Simulation summary

Within r2SCAN, CuV$_7$ [I4/mmm] is found to have an atomic volume of 13 A^3/atom.

Within r2SCAN, Rb$_2$Sn$_2$PBi [P3m1] is found to have an atomic volume of 36 A^3/atom.

Cu$_6$Ta$_7$ [R-3m] was studied in PET-OMAD-S (machine-learned potential), where its atomic volume equals 15 A^3/atom.

Within r2SCAN, CsPbInCl6 [P312] (+1.5% biaxial strain in the (0001) plane) is found to have an atomic volume of 37 A^3/atom.

Within rev-vdW-DF2, ZrHfI$_4$Cl$_2$ [C2] is found to have an atomic volume of 34 A^3/atom.

Ni$_3$Pt$_4$Co [I4/mmm] was studied in EAM (force field), where its atomic volume equals 13 A^3/atom.

Ta2MoAl7Co [Cm] was studied in HSE06, where its atomic volume equals 15 A^3/atom.

Hg4SSe2Te [Pmm2] was studied in r2SCAN, where its atomic volume equals 30 A^3/atom.

Ir$_3$HfY$_2$ [P4/mmm] was studied in PBEsol, where its atomic volume equals 19 A^3/atom.

Within SevenNet-0 (machine-learned potential), Sn$_2$CoPd$_9$ [P4/mmm] is found to have an atomic volume of 16 A^3/atom.

Within PBEsol, AlIn$_2$PSb$_2$ [F222] is found to have an atomic volume of 23 A^3/atom.

Within r2SCAN, WKCsBr$_6$ [F-43m] is found to have an atomic volume of 33 A^3/atom.

Ag3Hg2In3Se8 [P-4] was studied in PET-OMat-S (machine-learned potential), where its atomic volume equals 29 A^3/atom.

Within PET-OMat-S (machine-learned potential), Ir$_5$CrSc$_6$ [Immm] (at 3 GPa) is found to have an atomic volume of 17 A^3/atom.

TiKRbCl$_6$ [I-4] was studied in r2SCAN, where its atomic volume equals 27 A^3/atom.

Ru$_8$Pt [I4/mmm] was studied in MACE-MPA-0 (machine-learned potential), where its atomic volume equals 14 A^3/atom.

Within PET-OMAD-S (machine-learned potential), Zn$_2$CdMgS$_4$ [R3m] (+1.5% (0001) biaxial strain) is found to have an atomic volume of 22 A^3/atom.

Al$_4$Pd$_2$CaSrSi$_2$ [C2] was studied in PET-OMAD-S (machine-learned potential), where its atomic volume equals 19 A^3/atom.

Within PET-MAD-S 1.6 (machine-learned potential), W$_{18}$O$_{49}$ [P2/m] (-0.75% (001) biaxial strain) is found to have an atomic volume of 13 A^3/atom. In the lab, unstrained W18O49 (P2/m) shows a volume of 13.16 Å³/atom (diffraction).

cubic TiSnO$_3$ [Pm-3m] (initial space group: Pm-3m) was studied in PBEsol, where its atomic volume equals 12 A^3/atom.

CuNiMg$_2$ [Fm-3m] was studied in r2SCAN, where its atomic volume equals 14 A^3/atom.

Within r2SCAN, Hg$_5$Mg$_3$S$_7$Se [P3m1] is found to have an atomic volume of 25 A^3/atom.

SiC [P-4m2] was studied in r2SCAN, where its atomic volume equals 11 A^3/atom. As measured, SiC (R3m) has a volume of 10.35 Å³/atom (diffraction).

SnSiO$_4$ [Cmmm] was studied in SCAN, where its atomic volume equals 10 A^3/atom.

Pt$_2$SnHfS$_8$ [P2/m] (+1% (001) biaxial strain) was studied in r2SCAN+rVV10, where its atomic volume equals 21 A^3/atom.

Within HSE06, Al$_5$In$_2$As$_4$P$_3$ [R3m] (at 2 GPa) is found to have an atomic volume of 23 A^3/atom.

Within PBEsol, PbAu [P6$_3$/mmc] is found to have an atomic volume of 25 A^3/atom.

GaAuCd$_2$Se$_4$ [I-42m] was studied in PBEsol, where its atomic volume equals 26 A^3/atom.

SnZrHfSe$_6$ [P3m1] was studied in PET-OMat-S (machine-learned potential), where its atomic volume equals 25 A^3/atom.

Au$_2$TiHf [C2/m] (uniaxial [100] strain of +1.2%) was studied in PET-OMat-S (machine-learned potential), where its atomic volume equals 18 A^3/atom.

Within AM05, CuCd$_6$ [R-3] (remark: doubtful: it relaxed to a cell whose proportions differ from the given one's by over 8%) is found to have an atomic volume of 19 A^3/atom.

PdSrTe [I4$_1$md] was studied in PBEsol, where its atomic volume equals 26 A^3/atom.